When NaCl-type ScSb (biaxially strained by -1% in the (110) plane) is calculated with PBEsol, the room-temperature resistivity is 14.7 μΩ cm.

We ran PBEsol on ZrTaN2 (P-6m2) and found that its room-temperature resistivity is 20.9 μΩ cm.

We ran PBEsol on NbRu2Al (P4/mmm) and found that its room-temperature resistivity is 13.3 μΩ cm.

We ran PBEsol on D022-TiGa3 (I4/mmm) (+0.5% biaxial strain in the (001) plane) and found that its room-temperature resistivity is 12.4 μΩ cm.

We ran r2SCAN on B2 MgAu (Pm-3m) and found that its room-temperature resistivity is 5.9 μΩ cm.

We ran r2SCAN on rock-salt YSe (Fm-3m) and found that its room-temperature resistivity is 43.9 μΩ cm.

We ran r2SCAN on gamma-TiAl (P4/mmm) (biaxially strained by +1.5% in the (001) plane) and found that its room-temperature resistivity is 18.1 μΩ cm. Experimentally, unstrained TiAl (phase not stated) has a resistivity of 48.5 μΩ cm (fused sample).

When TaWSi (P3m1) (same cell size and shape as TaNbSi) is calculated with PBEsol, the room-temperature resistivity is 36.3 μΩ cm.

We ran r2SCAN on Ti (Fm-3m) and found that its room-temperature resistivity is 39.8 μΩ cm. As measured, Ti (α hcp, P63/mmc) has a resistivity of 42 μΩ cm.

When antiperovskite Ni3InN is calculated with PBEsol (remark: doubtful), the room-temperature resistivity is 32.1 μΩ cm.

We ran r2SCAN on C15 LaPt2 (Fd-3m) and found that its room-temperature resistivity is 27.1 μΩ cm.

We ran r2SCAN on ordered Nb0.5Ta0.5Mo (Fm-3m) and found that its room-temperature resistivity is 4.6 μΩ cm.

When body-centered cubic Li (biaxially strained by -0.75% in the (111) plane) is calculated with r2SCAN, the room-temperature resistivity is 10.0 μΩ cm. In experiments on unstrained Li (bcc, Im-3m), the resistivity is 8.5 μΩ cm.

When Ir3Cu (P-6m2) is calculated with r2SCAN, the room-temperature resistivity is 16.0 μΩ cm.

We ran r2SCAN on Mo (at a pressure of 7.5 GPa) and found that its room-temperature resistivity is 4.9 μΩ cm. Measurements on Mo (Im-3m) at ambient pressure find a resistivity of 5.6 μΩ cm.

When SrSi (Cmcm) is calculated with PBEsol, the room-temperature resistivity is 38.4 μΩ cm.

When hcp Zn (P63/mmc) (at 20 GPa) is calculated with PBEsol, the room-temperature resistivity is 4.3 μΩ cm. Measurements on Zn (cph, P63/mmc) at ambient pressure find a resistivity of 5.9 μΩ cm.

We ran r2SCAN on Mo2CSi (P-6m2) and found that its room-temperature resistivity is 23.0 μΩ cm.

When V2AlC MAX phase (at a pressure of 12 GPa) is calculated with PBEsol, the room-temperature resistivity is 13.9 μΩ cm. Experiment gives V2AlC (P63/mmc) at ambient pressure a resistivity of 80 μΩ cm (polycrystal, 295 K, four-probe).

When TiMo2 (P-3m1) is calculated with r2SCAN, the room-temperature resistivity is 16.4 μΩ cm.

We ran r2SCAN on Pd (biaxially strained by -3% in the (001) plane) and found that its room-temperature resistivity is 9.6 μΩ cm. In experiments on unstrained Pd (Fm-3m), the resistivity is 11 μΩ cm (293 K).

We ran r2SCAN on TiMoN2 (P-6m2) and found that its room-temperature resistivity is 94.6 μΩ cm.

We ran PBEsol on LaTe (P63/mmc) and found that its room-temperature resistivity is 42.2 μΩ cm. In experiments on LaTe (NaCl type, Fm-3m), the resistivity is 50 μΩ cm.

We ran PBEsol on H-phase Ti2AlN ((0001) in-plane biaxial strain of +1%, no out-of-plane cell relaxation) (remark: doubtful) and found that its room-temperature resistivity is 19.0 μΩ cm. Measurements on unstrained Ti2AlN (MAX phase, P63/mmc) find a resistivity of 35.002 μΩ cm (polycrystal, conductivity of a pellet).

When shandite Rh3Sn2S2 (R-3m) is calculated with PBEsol, the room-temperature resistivity is 156.7 μΩ cm.

When RuIr (P4/mmm) is calculated with r2SCAN, the room-temperature resistivity is 6.5 μΩ cm.

We ran PBEsol on 211 MAX phase Ti2AlC (biaxially strained by +2% in the (0001) plane) and found that its room-temperature resistivity is 12.1 μΩ cm. When unstrained Ti2AlC (211 MAX phase, P63/mmc) is measured, the resistivity is 36 μΩ cm (300 K).

We ran PBEsol on CaNi2Si2 (I4/mmm) (same cell size and shape as LaNi2Si2) and found that its room-temperature resistivity is 16.4 μΩ cm.

We ran PBEsol on CaRu2P2 (I4/mmm) and found that its room-temperature resistivity is 15.4 μΩ cm.

We ran PBEsol on Ru2RhPt (I4/mmm) and found that its room-temperature resistivity is 7.8 μΩ cm.

When rock salt HfN (biaxially strained by +1.2% in the (110) plane) is calculated with PBEsol, the room-temperature resistivity is 12.1 μΩ cm. As measured, unstrained HfN (Fm-3m) has a resistivity of 32 μΩ cm (300 K).

When fluorite-type PtAl2 (Fm-3m) is calculated with PBEsol, the room-temperature resistivity is 6.8 μΩ cm.